First-principles data

[DFT-r2SCAN] Sb₂SO₆ [C2/c]: ε(0) = 12
[DFT-r2SCAN] Hg₇STe₆ [R3̄m]: atomic volume = 27 Å³ per atom
[DFT-HSE06] KInO₂ [P6₃/mmc]: lowest zone-centre optic mode frequency (negative when imaginary) = 51.79 1/cm
[r2SCAN+D3(BJ)-ATM] Fr2CuAgTiTe4 [C222]: atomic volume = 35 Å³ per atom
[TM] Ni3AgN [Pm-3m], -1.5% biaxial strain in the (001) plane: electronic density of states near the Fermi level (within about 0.2 eV) = 0.920 states/eV per atom, DOS spin polarization near EF = -18.97 %, largest local spin magnetic moment μ_spin = 0.209 μB, total energy per atom referenced to zero strain = 6.223 meV/atom, average in-plane stress (σxx + σyy)/2 (tensile > 0) = -6.211 GPa
[DFT-PBEsol] NdInOSe₂ [P4/nmm]: electronic density of states near the Fermi level (within about 0.2 eV) = 1.310 states/eV per atom, DOS spin polarization near EF = 90.33 %, largest local spin magnetic moment μ_spin = 2.835 μB
[DFT-PBEsol] RbNiSe₂ [I4̄m2]: lowest zone-centre optic mode frequency (negative when imaginary) = 87.10 1/cm
[rVV10] ZrTiS6 [Pm], +3.6% shear strain between [010] and [001] (remark: without LO-TO splitting): highest phonon wavenumber at q = 0 (without LO–TO splitting) = 533 1/cm
[DFT (LDA)] YRhH₆ [R3̄m]: atomic volume = 8 Å³ per atom
[r2SCAN+D3(BJ)] YSeI [Pmmn]: atomic volume = 35 Å³ per atom
[DFT-HSE06] aluminum arsenide [P4₂/mnm], -3.6% [110] uniaxial strain: theoretical Eg = 1.9 eV; vs expt.: unstrained AlAs (F-43m): band gap = 2.16 eV
[DFT-HSE06] Li3YSc2S3Te3 [P31m], -1.6% biaxial strain in the (10-10) plane: theoretical Eg = 2.0 eV
[DFT-r2SCAN] Ba₂PdCuP₂ [P6̄m2]: bulk resistivity at room temperature = 32 micro-ohm cm
[DFT-r2SCAN] Co₂PtNi [I4/mmm] (remark: without LO-TO splitting): highest phonon wavenumber at q = 0 (without LO–TO splitting) = 263 1/cm
[BLYP+D3(BJ)] GaAlNP [R3m], +0.5% biaxial strain in the (0001) plane: atomic volume = 16 Å³ per atom
[DFT-PBEsol] YCu₆Sb [P4/mmm]: theoretical Eg = 0.0 eV